First-principles data

r²SCAN gives NaNO2 in Imm2 a b of 5.383 Å and a unit-cell parameter c of 5.498 Å. Experimentally, it has a = 3.665, b = 5.358, c = 5.67 Å (diffraction, on the paper's own axes).
PBE predicts that an ultrathin sheet of germanium monotelluride (remark: doubtful) has a b of 4.367 Å.
PBEsol predicts that Ga substituting for Sn (site 1 of 3) in WSn3O8 in Pmmm (11.1% Ga) has a b of 6.717 Å, a unit-cell parameter c of 6.815 Å, an average distance from the impurity site to the 6 nearest atoms of 2.020 Å and a change in average atomic volume of -2.665 %.
PBEsol gives ordered Ga0.75Al0.25As in I222, #23 (under +0.5% of biaxial strain in the (100) plane) a b of 5.717 Å and a unit-cell parameter c of 11.44 Å.
PBEsol gives Pb substituting for Na in NaCoCl3 in Cmcm (1 in 6) (remark: doubtful) a b of 12.00 Å.
PBE predicts that ClLiO4 in Cmcm, #63 (remark: doubtful) has a b of 7.453 Å and a unit-cell parameter c of 6.357 Å.
PBEsol predicts that silicon dioxide in Pna21, #33 (remark: doubtful) has a b of 7.069 Å.
r²SCAN predicts that nickel on the cobalt site (Ni_Co) in Cl2CoH4O2 in C2/m, #12 (1 in 4) has a b of 8.430 Å, a unit-cell parameter c of 3.516 Å and an average distance from the impurity site to the 2 nearest atoms of 2.006 Å.
PBE predicts that tin on the gallium site (Sn_Ga) (4-fold site) in Ga3Rb in F222, #22 (1 in 18) (remark: doubtful) has a b of 9.221 Å and a change in average atomic volume of 3.985 %.